Computed values

At the LDA level, Al5RuTi (P4/mmm) shows a N(E) within ~0.2 eV of EF of 0.428 states/eV per atom.
According to PBEsol, MgCd3S2Se2 (R3m) (+3% biaxial strain in the (0001) plane) has an energy relative to the unstrained structure of 13.10 meV/atom and a direction-averaged in-plane stress σip (positive for tension) of 3.481 GPa.
At the MACE-MPA-0 (machine-learned potential) level, NbPb2ScO6 (Amm2) shows a frequency of the lowest Γ-point optical mode (negative values denote imaginary frequencies) of 42.49 cm^-1.
According to HSE06, Cd3Sn2S3Se2 (Imm2) has a mass per unit volume of 4.549 g/cm3, an average nearest-neighbor distance of 2.648 Å, a cell length a of 4.325 Å, a unit cell dimension b of 4.399 Å, a unit-cell parameter c of 31.80 Å and a mean Sn-site bond distance (CN = 4) of 2.821 Å.
At the TM level, C12H32N2Se9 (C2) (remark: doubtful) shows a CBM effective mass of 4.50 m_e.
According to PBEsol+DMFT, MnTe (P6_3/mmc) (remark: not the ground state) has a maximum dynamically screened moment of a d shell in the paramagnetic state of 3.597 μB and a maximum short-time (τ = 0) d-shell moment of 3.728 μB.
According to MACE-MPA-0 (machine-learned potential), Ni7Hf (P-6m2) (remark: without LO-TO splitting) has a top zone-centre optical mode of 249 cm^-1.
According to HSE06, ZnCd2PbSe4 (Cm) (ε_biax = +0.8% in the (010) plane) has a calculated band-gap energy of 0.94 eV.
According to PBEsol+SOC, CdSe (P63/mmc) has a calculated band-gap energy of 0.00 eV. In experiments on CdSe (phase not stated), the band gap is 1.8 eV (300 K, direct; wurtzite or zinc blende not distinguished).
At the r²SCAN0 level, ordered GaTe0.5Se0.5 (P-3m1) (0% unlike-species pairs, P-3m1 ordering) shows a calculated band-gap energy of 2.18 eV. In the lab, GaTe0.5Se0.5 (alloy, monoclinic, C2/m) shows a band gap of 1.8 eV (nanostructure, photoluminescence).
At the PBEsol level, Zn3HgBeSe5 (C222) (40% unlike-species pairs, C2 ordering) shows a harmonic mean of the directional hole effective masses of 0.217 m_e.
According to PET-OMat-S (machine-learned potential), Sn2Co2Ba (I4/mmm) has a frequency of the lowest Γ-point optical mode (negative values denote imaginary frequencies) of 69.48 cm^-1.